Experimentally, bulk ZnO (P63mc) has a band gap of 3.2 eV (bulk). When the (11-20) surface plane of wurtzite ZnO (film thickness 4.9 Å) is calculated with HSE06@PBE, the computed smallest direct gap is 3.264 eV.

In the lab, SnS1.25Se0.75 (alloy, P-3m1) shows an optical gap of 1.71 eV (300 K, piezoreflectance). We ran HSE06@PBE on ordered SnS1.25Se0.75 (P3m1) and found that its computed smallest direct gap is 1.667 eV.

We ran PBE0@PBE on the (001) surface of LiBeAs (P4/nmm) (6.1 Å film) and found that its computed smallest direct gap is 2.735 eV.

We ran PBE+D3(BJ) on Al2InN3 (P-3m1) and found that its computed smallest direct gap is 2.684 eV.

We ran LDA on SbPO4 (P2_1/m) and found that its computed smallest direct gap is 4.352 eV.

We ran LDA on the (1 0 0) surface plane of Y2ScInN4 (I-4m2) (film thickness 9.6 Å) and found that its computed smallest direct gap is 1.053 eV.

We ran HSE06@PBE on Li2TaNbO6 (R-3) and found that its computed smallest direct gap is 4.931 eV.

When bulk Al2O3 (α, R-3c) is measured, the band gap is 8.8 eV (direct). When the (1 0 0) surface plane of theta-Al2O3 (film thickness 17.4 Å) is calculated with PBE+D4, the computed smallest direct gap is 4.504 eV.

We ran LDA on HfSSe (P3m1) and found that its computed smallest direct gap is 1.434 eV.

We ran r2SCAN+D3(BJ) on ordered MoS0.5Se1.5 (Pmn2_1) and found that its computed smallest direct gap is 1.377 eV.

When a freestanding sheet of PbGeO2 (Pc) (2 layers thick) is calculated with r2SCAN+rVV10, the computed smallest direct gap is 2.865 eV.

We ran GGA-PBEsol on the (0 1 0) surface plane of CsRbSiBrI5 (Imm2) (film thickness 11.9 Å) and found that its computed smallest direct gap is 0.328 eV.

When a sheet of SnSSe (P3m1) (2 layers) is calculated with RPBE+D3, the computed smallest direct gap is 1.287 eV.

We ran GGA-PBE on a (001)-cut slab of ZnWO4 (~7 Å thick, outermost O replaced by S) and found that its computed smallest direct gap is 1.912 eV.

We ran GGA-PBEsol on SnSi3 (Cmcm) and found that its computed smallest direct gap is 0.336 eV.

Measurements on bulk Ga2O3 (α (corundum), R-3c) find a smallest direct gap of 5.3 eV. When the (0001) surface of alpha-Ga2O3 (R-3c) (9.0 Å film) is calculated with revPBE, the computed smallest direct gap is 3.061 eV.

When the (11-20) surface plane of InGaAsSb (P3m1) (film thickness 6.4 Å) is calculated with B3LYP, the computed smallest direct gap is 2.014 eV.

When the (1 1 1) surface plane of vacancy-ordered double perovskite Rb2TeCl6 (film thickness 6.1 Å) is calculated with LDA, the computed smallest direct gap is 2.926 eV.

We ran PBEsol+D3(BJ) on a freestanding sheet of Sb2SeSTe (P2/m) (3 layers thick) and found that its computed smallest direct gap is 0.470 eV.

When GeSe (Pnma) is measured, the smallest direct gap is 1.15 eV (single crystal, room-temperature absorption). We ran optB88-vdW on α-GeSe (Pnma) and found that its computed smallest direct gap is 0.878 eV.

We ran GGA-PBEsol on the (1 1 0) surface plane of fluorite SrF2 (Fm-3m) (film thickness 8.0 Å) and found that its computed smallest direct gap is 5.692 eV.

We ran HSE06@PBE on a freestanding sheet of SnPtS2Se2 (Pm) (2 layers thick) and found that its computed smallest direct gap is 1.742 eV.

We ran PBE+D3(BJ) on a freestanding sheet of ZrSeTe (R3m) (2 layers thick) and found that its computed smallest direct gap is 0.563 eV.

In the lab, WS2 (P63/mmc) shows a smallest direct gap of 1.97 eV (roughly, as the A exciton's energy, at an unstated temperature, by spectroscopic ellipsometry, on exfoliated multilayer flakes). When 2H-WS2 (P6_3/mmc) is calculated with GGA-PBEsol, the computed smallest direct gap is 1.805 eV.